Computed values

Compound & Space group & Case & Method & Remark & Average volume per atom [Å³/atom] & lab value \\
\hline
Cd4Mg3S2Se5 & R3m, no. 160 & (11-20)-plane biaxial strain: -1.2% & SevenNet-l3i5+D3(BJ) (machine-learned potential) & - & 20.6 & - \\
Pb2CdNSb & P4/mmm & - & OFR2 & - & 23.6 & - \\
CoAu4Cu3 & Pmmm, no. 47 & - & HSE06 & doubtful: the cell isn't fully relaxed & 15.0 & - \\
In2TiF6 & P-3m1, no. 164 & under uniaxial strain of +1.6% in the [1-100] direction & WC & - & 15.6 & - \\
Cd4Se2STe & P1 & P1 order with 60% unlike pairs & PET-OMat-S (machine-learned potential) & - & 30.4 & - \\
VMoB3 & C2/m, no. 12 & - & MACE-MPA-0 (machine-learned potential) & - & 8.9 & - \\
Cd2LuPt & Cmcm, no. 63 & - & r2SCAN+SOC & - & 21.1 & - \\
Na2TlPS4 & I-42m, no. 121 & - & PBEsol & - & 24.2 & - \\
TiPt4SSe9 & P3m1 & - & GFN1-xTB (tight binding) & doubtful: it relaxed to a cell whose proportions differ from the given one's by over 8% & 18.3 & - \\
Cu2CdSiS4 & Pmn2_1, no. 31 & - & PET-OMat-S (machine-learned potential) & - & 19.5 & volume = 19.24 Å³/atom (diffraction) \\
Sc2HfNiCu2Al3 & Amm2, no. 38 & (001)-plane biaxial strain: +3.6% & PET-OMat-S (machine-learned potential) & - & 17.0 & - \\
delta-tungsten carbide & - & under uniaxial strain of -1.2% in the [1-100] direction & HSEsol & - & 10.1 & unstrained WC (P-6m2): volume = 10.38 Å³/atom (300 K, diffraction) \\